Calculated properties

Task: estimate the GW (G0W0 from r²SCAN) result for hexagonal perovskite rubidium magnesium hydride [P6<sub>3</sub>/mmc].
Answer: calculated E<sub>g</sub> 5.3 eV

Q: What does r²SCAN+rVV10 give for Mn<sub>4</sub>KAsTe<sub>3</sub> [Cmcm]?
A: The density is 4.85 g cm⁻³ and the E<sub>coh</sub> is 3.48 eV per atom.

Q: What does DFT (r2SCAN) give for Co<sub>3</sub>GeSi<sub>2</sub> [Pmc2<sub>1</sub>]?
A: The calculated E<sub>g</sub> is 0.2 eV.

Q: What does GW (G0W0 from r²SCAN) give for lutetium orthotantalate [I4<sub>1</sub>/a]?
A: The calculated E<sub>g</sub> is 6.7 eV.

Task: estimate the r²SCAN+U result for NiLi<sub>2</sub>O<sub>2</sub>F [C2/m].
Answer: atomic volume 8 Å3/atom

Task: estimate the r²SCAN+U result for MnTa2O6 [P-31m].
Answer: density 7.82 g cm⁻³
As measured, MnTa2O6 (columbite, Pbcn) has a density of 8.02 g/cm³ (X-ray density).

Q: What does hybrid DFT (HSE06) give for Be2HBO3F2 [P1]?
A: The calculated E<sub>g</sub> is 8.0 eV.

Q: What does r²SCAN+U+rVV10 give for AgMnF5 [P-1]?
A: The magnetization M is 0.4 μB per atom.

Task: estimate the DFT (r2SCAN) result for FeSbS [P21/c].
Answer: atomic volume 16 Å3/atom
In the lab, it shows a volume of 16.63 Å³/atom (diffraction).

Q: What does DFT (r2SCAN) give for infinite-layer CuSrO<sub>2</sub>?
A: The degree of spin polarisation of a current flowing in the best direction is 0.0 %, the max. AM spin splitting is 0.00 eV and the mean altermagnetic spin-splitting energy ⟨ΔE⟩ is 0.000 eV.

Q: What does DFT (r2SCAN) give for CsCl-type rubidium hydride?
A: The incompressibility is 15 GPa.
In experiments on it, the bulk modulus is 18.4 GPa (8-coordinate, high-pressure phase).

Task: estimate the hybrid DFT (HSE06) result for TaZrLuO<sub>6</sub> [Cm].
Answer: ΔH<sub>f</sub> -3.3 eV per atom

Q: What does DFT (r2SCAN) give for Tc<sub>3</sub>Cr<sub>3</sub>La<sub>5</sub>O<sub>18</sub> [P3]?
A: The largest atomic magnetic moment is 2.27 Bohr magnetons, the magnetization is 0.00 T and the energetic preference for ferromagnetism over the lowest-lying alternative ordering is -155 meV per magnetic atom.

Task: estimate the DFT (PBE) result for Be<sub>2</sub>BaAs<sub>2</sub> [I4/mmm].
Answer: ΔH<sub>f</sub> -0.6 eV per atom

Task: estimate the DFT (r2SCAN) result for AgKSe [P4/nmm].
Answer: atomic volume 26 Å3/atom
As measured, AgKSe (P4/nmm) has a volume of 25.84 Å³/atom (diffraction).

Task: estimate the DFT (r2SCAN) result for NiNaAsO<sub>4</sub> [R-3].
Answer: ΔH<sub>f</sub> -1.5 eV per atom

Q: What does DFT (r2SCAN) give for Ir<sub>5</sub>NiNb<sub>2</sub> [P4/mmm]?
A: The magnetization M is 0.0 μB per atom.

Q: What does hybrid DFT (HSE06) give for Na3LiGe2O6 [P1]?
A: The calculated minimum direct band gap is 5.29 eV.

Q: What does DFT (r2SCAN) give for Nb4NiSi [P4/nbm] (no spin)?
A: The density is 7.95 g cm⁻³, the E<sub>coh</sub> is 6.29 eV per atom and the density of states at the Fermi level is 0.534 per eV per atom.

Q: What does a study of an altermagnet's splitting in HSE06 (with r²SCAN's k-mesh correction) give for CoICl [I212121]?
A: The mean altermagnetic spin-splitting energy calculated with the HSE06 hybrid functional is 0.055 eV.

Task: estimate the DFT (r2SCAN) result for VLi<sub>2</sub>O<sub>3</sub> [C2/m].
Answer: calculated minimum direct band gap 0.99 eV

Task: estimate the vdW-DF-cx result for MDH [Cm].
Answer: ΔH<sub>f</sub> -1.8 eV per atom
When Mg(OH)2 (brucite, P-3m1) is measured, the formation enthalpy is -924.66 kJ/mol (298.15 K).

Q: What does DFT (r2SCAN) give for MnLiH<sub>2</sub> [P4/mmm]?
A: The calculated E<sub>g</sub> is 0.0 eV.

Q: What does PBE0 give for NbAcO<sub>4</sub> [I4<sub>1</sub>/a]?
A: The calculated E<sub>g</sub> is 6.9 eV.